Calculated properties

monazite-(Nd) (NdPO4) by RPBE -> elastic constant C33 110 GPa, elastic constant C44 45.5 GPa, elastic constant C66 47.3 GPa
D022 TaPd3 (I4/mmm) by HSEsol -> magnetic moment 0.0 μB/atom
auricupride (AuCu3) by rev-vdW-DF2 -> bulk modulus 149 GPa [experiment: bulk modulus 152 GPa]
tetragonal NiMn (P4/mmm) by revPBE+D3 (remark: in its own antiferromagnetic order) -> magnetic moment 0.0 μB/atom
orthorhombic Sn3MgCs2Se8 (P212121) by r2SCAN, corrected for spin-orbit coupling -> formation energy -0.9 eV/atom
tetragonal Pb2Pd (I4/mcm) by r2SCAN+D3 -> volume 23 Å³/atom [experiment: volume 22.95 Å³/atom (diffraction)]
orthorhombic LuPrSe3 (Cmcm), r2SCAN+rVV10 optimized structure by LC-ωPBE (remark: 4f levels left out) -> calculated least direct gap 6.01 eV
orthoferrite FeYbO3 by HSEsol -> lattice constant a 5.514 Å, lattice constant b 7.506 Å, lattice constant c 5.181 Å [experiment: a = 5.557, b = 7.57, c = 5.231 Å (powder XRD, on the paper's own axes)]
AgAuTe4 (P2/c) by BEEF-vdW (remark: without LO-TO splitting) -> highest zone-center phonon 155 cm-1 [experiment: highest zone-centre phonon 158 cm⁻¹ (300 K, polarized Raman)]
tetragonal LaC2 (I4/mmm) by DFT (r2SCAN) -> cohesive energy 6.71 eV per atom
ZnTe by HSEsol -> formation energy -0.6 eV/atom [experiment: formation enthalpy -120 kJ/mol, or -0.624 eV/atom (zincblende (B3), 298 K)]
orthorhombic PtZr (Cmcm) by hybrid DFT (HSE06) -> lattice constant a 3.355 Å, lattice constant b 10.400 Å, lattice constant c 4.331 Å
monoclinic Ga2O3 by AM05 -> elastic constant C33 324 GPa, elastic constant C44 49.4 GPa, elastic constant C66 92.2 GPa
orthorhombic ZnEr2BaO5 (Pnma) by revPBE+D3 -> formation energy -2.9 eV/atom
tetragonal Rh2GdSi2 (I4/mmm) by B3LYP -> formation energy -1.2 eV/atom
A15 Nb3Ge (Pm-3n) by optB88-vdW -> lattice constant a 5.157 Å [experiment: a = 5.166 Å (β-W)]
LaFe4Sb12 (Im-3) by HSEsol -> volume 22 Å³/atom
grossular garnet Al2Ca3Si3O12 by DFT (LDA) -> lattice constant a 11.713 Å [experiment: a = 11.851 Å (grossular, synthetic end member)]
L12 Pt3Tm by OFR2 -> formation energy -1.1 eV/atom [experiment: formation enthalpy -364.4 kJ/mol (powder, direct synthesis calorimetry)]
zircon-type VBiO4 by revTPSS -> bulk modulus 117 GPa [experiment: VBiO4 (C2/c): bulk modulus 150 GPa]
bismuthinite (Bi2S3) (Pnma) by r2SCAN+D4 -> formation energy -0.5 eV/atom [experiment: formation enthalpy -143.1 kJ/mol (orthorhombic, 298 K)]
zinc-blende BP by DFT (r2SCAN) -> lattice constant a 4.536 Å [experiment: a = 4.537 Å (zinc blende)]
AlTi2N MAX phase by vdW-DF2 -> lattice constant a 3.043 Å, lattice constant c 13.742 Å [experiment: a = 2.989, c = 13.614 Å (H phase, 298 K)]
AlAs by AM05 -> volume 23 Å³/atom [experiment: volume 22.67 Å³/atom (diffraction)]